[r2SCAN] SrCu2Sn2 in C2/m, +1% uniaxial strain along [001]: softest optical mode frequency at q = 0 (negative if unstable) = 93.77 cm⁻¹
[LAK] CuAgIn2S2Se2 in P1 (remark: doubtful: it includes the strain energy of another functional's geometry): energy of mixing ΔE_mix (reference states: AgInSSe and CuInSSe, both in space group Cc) = 6.631 meV atom⁻¹
[r2SCAN] CuPt-type InAlP₂: average volume per atom = 23 Å³ per atom
[HSE06] ScZn₂Al in P4/mmm: calculated band gap = 0.0 eV
[LDA] TiS₂ in R3m: average volume per atom = 17 Å³ per atom [measured: TiS2 (C2/m): volume = 39.12 Å³/atom (diffraction)]
[SevenNet-l3i5 (machine-learned potential)] Ba3InO in Pm-3m, +2% biaxial strain in the (001) plane: E_strain = 3.848 meV atom⁻¹, half-trace of the in-plane stress tensor (compression negative) = 0.862 GPa
[PBEsol] RbS₃Br in R3m: average volume per atom = 31 Å³ per atom
[r2SCAN] Pt₅Au in P4/mmm: average volume per atom = 16 Å³ per atom
[r2SCAN+rVV10+SOC] Ba2AgCuAl6 in R-3m: average volume per atom = 23 Å³ per atom
[r2SCAN] V₂Pd in P4/nmm, P = 6 GPa: volumetric change = -2.893 %
[r2SCAN+rVV10] LuSeO₃F in P2₁/m: average volume per atom = 16 Å³ per atom
[PBEsol] W2Ti4C5Si in P3m1: softest optical mode frequency at q = 0 (negative if unstable) = 36.79 cm⁻¹
[optB88-vdW] HfTi3CN in Amm2: average volume per atom = 14 Å³ per atom
[LDA] Mg₃NiO₄ in Pm3̄m, under uniaxial strain of +1.5% in the [110] direction: maximum site-projected spin moment = 1.096 μB
[BEEF-vdW] Ag₄Co in I4/m: ΔEf = 0.3 eV per atom
[r2SCAN] L21 NbRu₂Ga, cell parameters taken from NbRu₂Al: density of states within about 0.2 eV of the Fermi energy = 0.045 states/eV per atom
[LDA] SnTiTe₄ in P2/m: density of states within about 0.4 eV of the Fermi energy = 0.604 states/eV per atom
[r2SCAN] TaVTi₄Ga₂ in I4/mmm, under biaxial strain of -2% in the (001) plane: unit-cell parameter a = 5.861 angstrom, cell parameter along the c axis = 7.472 angstrom, D_calc = 7.283 g/cm³, mean nearest-neighbour distance = 2.790 angstrom, distance from gallium to the closest atom in its first coordination shell = 2.790 angstrom, maximum first-shell Ga–neighbour separation r_max = 2.930 angstrom
[LDA] tetradymite-type Bi₂Se₂Te, [11̄00], [112̄0] shear strain component = +3.6%: softest optical mode frequency at q = 0 (negative if unstable) = 46.56 cm⁻¹
[PBEsol] TiNiCoAl in F4̄3m: incompressibility = 190 GPa
[r2SCAN+rVV10] rhombohedral graphite (C) in R-3m, at 3 GPa: calculated band gap = 0.0 eV [measured: C (diamond, Fd-3m) at ambient pressure: band gap = 5.3 eV (0 K)]
[r2SCAN] In₄NAs₃ in Amm2, under biaxial strain of -2.25% in the (001) plane: average volume per atom = 24 Å³ per atom
[PBEsol] Ir₂Bi₂SeS in P2₁: average electron effective mass = 0.34 m₀
[r2SCAN] HgCd₄STe₄ in R3m: calculated band gap = 0.3 eV
[r2SCAN] CdSiN₂ in I4̄2d: average volume per atom = 12 Å³ per atom
[PET-OMat-S (machine-learned potential)] CoBi₂O₆ in P3̄1m: softest optical mode frequency at q = 0 (negative if unstable) = 43.07 cm⁻¹
[r2SCAN+D3(BJ)] Sb2Se in P4/nmm: ΔEf = 0.1 eV per atom
[PBEsol] Cd₂Sn₂AsP₂Sb in C2: softest optical mode frequency at q = 0 (negative if unstable) = 43.84 cm⁻¹
[HSE06] Zr₆Al₃CN₂ in C2/m: density of states within about 0.4 eV of the Fermi energy = 0.283 states/eV per atom, Hill shear modulus = 93.90 GPa, VRH Young's modulus = 231.1 GPa, νH = 0.231, longitudinal wave velocity of the polycrystalline aggregate = 6.918 km/s, aggregate shear-wave velocity VS = 4.094 km/s
[r2SCAN] Ta₂Nb₂AsP₃ in Cm: average volume per atom = 16 Å³ per atom
[PBEsol] rutile GeO2 in P42/mnm, -1% uniaxial strain along [001]: average volume per atom = 9 Å³ per atom [measured: unstrained GeO2 (P42/mnm): volume = 9.21 Å³/atom (diffraction)]
[HSE06] SnO in Pmn2₁, [100], [010] shear strain component = +0.75%: calculated smallest valence-to-conduction band gap at the same k-point = 2.769 eV [measured: unstrained SnO (P4/nmm): smallest direct gap = 2.27 eV]